formula  symmetry  case  measured  theory  remark  longitudinal sound velocity vl (polycrystalline) [km/s]  polycrystalline shear wave velocity [km/s]  Debye temperature from elastic constants [K]
Au₄CuGa  Cmmm  -  -  DFT (PBEsol)  -  3.404  1.168  157.8
Ta₃Te  Pm3̄n  -  -  PET-OMAD-S (machine-learned potential)  -  4.453  2.420  306.5
Sc₄RuIr₃  Im3̄m  -  -  r2SCAN meta-GGA  -  5.187  2.828  368.6
NbIrSi  F4̄3m  -  -  PET-OMAD-S (machine-learned potential)  -  5.055  2.448  318.0
Cd₅ZnSe₂S₂Te₂  Cm  -  -  DFT (PBEsol)  -  3.662  1.732  191.6
LiFeI₄  I4̄  -  -  r2SCAN meta-GGA  -  1.742  0.998  96.31
Y₃AlN  Pm3̄m  -  -  PET-OMAD-S (machine-learned potential)  -  6.098  3.766  447.2
Mg₆NPAs₂  Fm3̄m  -  -  GAM  -  6.128  3.580  446.6
CuAg₃In₂  P1  -  -  DFT (PBEsol)  -  3.732  1.672  216.7
La6Tl4AlGa  C2/m  -  -  DFT (PBEsol)  doubtful: it relaxed to a cell whose proportions differ from the given one's by over 8%  3.106  1.517  165.4
ordered ZrRhAs₀.₇₅P₀.₂₅  P4̄3m  -  -  DFT (PBEsol)  -  5.619  2.822  359.3
CuInSn  P2₁/m  -  -  DFT (PBEsol)  -  3.491  1.698  205.3
ordered Sn₀.₂₅Ge₀.₇₅Se₂  C2  -  -  r2SCAN meta-GGA  -  2.710  1.583  169.5
ZrZnCoAl  F-43m  -  -  DFT (PBEsol)  -  5.580  2.688  369.0
TiNbSi₄  F222  -  -  DFT (PBEsol)  -  8.325  5.134  698.0
Mo₂Ru₂CoIrSi₆  Fmm2  -  -  DFT (PBEsol)  -  5.889  2.323  317.9
TaW₂Mo  F4̄3m  -  -  PET-OMAD-S (machine-learned potential)  -  4.831  2.416  320.2
Hf₃Ga  Pm3̄n  -  -  PET-OMAD-S (machine-learned potential)  -  3.608  1.881  232.3
Ta₄NbV₂  Cmmm  -  -  DFT (PBEsol)  -  4.664  2.204  289.8
Sr₆ZrO₈  Fm3̄m  -  -  MACE-MPA-0 (machine-learned potential)  -  5.666  3.360  424.2
Ga3AlP3N  Pm  -  -  MACE-MPA-0 (machine-learned potential)  -  5.866  3.273  414.0
ScPdNiIn  F4̄3m  -  -  MACE-MPA-0 (machine-learned potential)  -  4.396  2.124  277.6
Mg₃Hf₃Cu₃ZnIn₂  Imm2  -  -  DFT (PBEsol)  -  4.213  2.213  283.6
MgZn2CdTeSSe2  Pm  -  -  DFT (PBEsol)  -  4.105  2.037  232.2
ordered ZnSn₀.₂₅Ge₀.₇₅N₂  P1  -  -  DFT (PBEsol)  -  6.789  3.757  547.2
VCo₃S₄  P4̄3m  -  -  DFT-LDA  -  4.913  2.366  316.8
CdMg3ZnSTe4  Cm  -  -  DFT (PBEsol)  -  3.769  1.831  196.8
Bi₂In₂S₅O  P1  -  -  DFT (PBEsol)  -  3.779  1.778  209.8
TaFeRh2  P4/mmm  -  -  DFT (PBEsol)  -  5.575  3.149  436.2
AuAlS2  P42/m  -  -  rev-vdW-DF2  -  2.460  1.399  158.0
A15 Nb₃Sb  -  at 8 GPa  Nb3Sb (Pm-3n) at ambient pressure: Debye temperature 345 K (by calorimetry)  PET-OMAD-S (machine-learned potential)  -  5.845  3.161  406.9
ordered Sn₀.₅Si₀.₃₇₅Ge₀.₁₂₅  Cm  -  -  PET-MAD-S 1.6 (machine-learned potential)  -  4.555  2.591  283.4